{"formula": "cubic perovskite barium zirconium oxide", "case": "initial symmetry R3m", "experiment": "highest zone-centre phonon = 520 cm⁻¹ (cubic perovskite, ceramic, IR spectroscopy)", "xc": "PBEsol", "remark": "without LO-TO splitting", "ω_max(Γ) [cm^-1]": 502}
{"formula": "In2GaYN4", "sg": "Pm", "case": "under uniaxial strain of +2% in the [001] direction", "xc": "PBEsol", "electron effective mass m* [m_e]": 0.11}
{"formula": "LaYAu2Bi4", "sg": "P4mm", "xc": "SCAN", "DOS within ~0.2 eV of E_F [states/eV per atom]": 0.398}
{"formula": "CsSbSe2", "sg": "P2/c", "xc": "PET-MAD-S 1.6 (machine-learned potential)", "K_0 [GPa]": 12}
{"formula": "PtPb4", "sg": "Ccce", "xc": "MACE-MPA-0 (machine-learned potential)", "minimum optical phonon frequency ω_min at the Γ point (imaginary modes negative) [cm^-1]": 29.69}
{"formula": "zinc-blende GaSb", "sg": "F-43m", "case": "-1% biaxial strain in the (001) plane", "xc": "PBE", "volume per atom [Å³ per atom]": 29.7}
{"formula": "Ba2ScNbO6", "sg": "Fm-3m", "case": "at the lattice parameters of Ba2YNbO6", "xc": "PBE0", "theoretical VBM–CBM gap [eV]": 4.71}
{"formula": "MgZn5O6", "sg": "R3", "case": "(0001)-plane biaxial strain: -2%", "xc": "PBE", "hole effective mass m_h* harmonically averaged over directions [m_e]": 0.596, "strain energy E_s [meV atom⁻¹]": 6.747, "average in-plane stress (tensile positive) [GPa]": -4.290}
{"formula": "ReIrCu2N6", "sg": "R-3", "case": "at 4 GPa", "xc": "optB88-vdW", "DOS within ~0.2 eV of E_F [states/eV per atom]": 0.596}
{"formula": "Ba3HfZr2O9", "sg": "P4/mmm", "xc": "MACE-MPA-0 (machine-learned potential)", "volume per atom [Å³ per atom]": 15.2}
{"formula": "FeCo2Pt", "sg": "Pmm2", "xc": "EAM (force field)", "VRH shear modulus G [GPa]": 44.59, "E_Hill [GPa]": 124.7, "polycrystalline Poisson's ratio ν (Hill average)": 0.398, "longitudinal acoustic velocity (polycrystalline average) [km/s]": 4.462, "isotropic aggregate V_S [km/s]": 1.839, "Debye characteristic temperature from elastic data [K]": 273.6}
{"formula": "Cs2Cu2TiSe4", "sg": "P42/mcm", "xc": "r²SCAN", "hole effective mass m_h* harmonically averaged over directions [m_e]": 0.971}
{"formula": "elemental silicon-XII", "case": "(0001)-plane biaxial strain: +1%", "experiment": "unstrained Si (α): band gap = 1.1 eV", "xc": "HSE03", "theoretical VBM–CBM gap [eV]": 0.19}
{"formula": "B2 lithium auride", "xc": "PBE", "mass density [g/cc]": 10.97, "average distance from each atom to its closest neighbor [Å]": 2.716, "lattice parameter along the a axis [Å]": 3.137, "mean Li-site bond distance (CN = 8) [Å]": 2.716}
{"formula": "In2AlGaN4", "sg": "P3m1", "case": "under uniaxial strain of -1.6% in the [11-20] direction", "xc": "SevenNet-l3i5 (machine-learned potential)", "volume per atom [Å³ per atom]": 13.5}
{"formula": "lacunar spinel Mo4GaSe8", "experiment": "volume = 20.20 Å³/atom (100 K, diffraction)", "xc": "PBE", "volume per atom [Å³ per atom]": 20.9}
{"formula": "epsilon-AuSn2", "xc": "PBE", "distance from gold to the furthest atom in its first coordination sphere [Å]": 2.878}
{"formula": "Ca4BiAs", "sg": "I4mm", "case": "at 0.5 gigapascals", "xc": "PBEsol", "remark": "without LO-TO splitting", "ω_max(Γ) [cm^-1]": 231}
{"formula": "VFe2Co", "sg": "P4/mmm", "case": "+1.5% [100] uniaxial strain, lateral dimensions fixed", "xc": "LDA", "remark": "doubtful", "theoretical VBM–CBM gap [eV]": 0.00}
{"formula": "ferrous telluride", "sg": "F-43m", "xc": "LAK", "remark": "not the ground state", "total magnetic moment per atom [Bohr magnetons per atom]": 1.86}
{"formula": "Ga2AlP3", "sg": "Imm2", "case": "at the lattice parameters of Ga2AlAs3", "xc": "SevenNet-l3i5 (machine-learned potential)", "VRH shear modulus G [GPa]": 40.34, "E_Hill [GPa]": 90.34}
{"formula": "Li2NbAsO6", "sg": "R3", "case": "under uniaxial strain of +1.5% in the [0001] direction", "xc": "PBEsol", "remark": "doubtful", "hole effective mass m_h* harmonically averaged over directions [m_e]": 2.704}
{"formula": "tantalum(III) nitride", "sg": "P6_3/mmc", "case": "(0001) biaxial strain, ε_∥ = -4.5%, ε_⊥ = 0", "xc": "PET-OMat-S (machine-learned potential)", "strain energy E_s [meV atom⁻¹]": 116.6, "average in-plane stress (tensile positive) [GPa]": -41.43}
{"formula": "hexagonal close-packed elemental rhodium", "case": "under uniaxial strain of +0.8% in the [11-20] direction", "xc": "GFN1-xTB (tight binding)", "strain energy E_s [meV atom⁻¹]": 0.396, "uniaxial stress (tension positive) [GPa]": 1.248}
{"formula": "MoVS4", "sg": "P-6m2", "xc": "WC", "theoretical VBM–CBM gap [eV]": 0.00}
{"formula": "Si2GeO6", "sg": "C222", "case": "(001)-plane biaxial strain: +1%", "xc": "PBE", "theoretical minimum direct band gap [eV]": 4.524}
{"formula": "B2 AlNi", "sg": "Pm-3m", "case": "on the lattice of AlCu", "xc": "PBEsol", "DOS within ~0.2 eV of E_F [states/eV per atom]": 0.459, "mean magnitude of the group velocity on the Fermi surface [10⁵ m/s]": 6.911, "largest on-site spin moment [Bohr magnetons]": 0.000}
{"formula": "YTi2Pb2Sb", "sg": "P4mm", "case": "at 2 gigapascals", "xc": "PBE", "volume per atom [Å³ per atom]": 25.5}
{"formula": "HfSSe", "case": "sheet", "xc": "PBE+SOC", "theoretical VBM–CBM gap [eV]": 0.45}
{"formula": "TaW3Se8", "sg": "Pmm2", "case": "(010)-plane biaxial strain: +3%", "xc": "PBEsol", "remark": "doubtful", "DOS within ~0.4 eV of E_F [states/eV per atom]": 0.249}
{"formula": "TaNbCN", "sg": "P3m1", "xc": "PET-OMat-S (machine-learned potential)", "formation energy per atom [eV atom⁻¹]": -0.40}
{"formula": "K3NaLi4S4", "sg": "P-43m", "case": "at the lattice parameters of NaAg3Li4S4", "xc": "HSE06", "theoretical VBM–CBM gap [eV]": 4.83}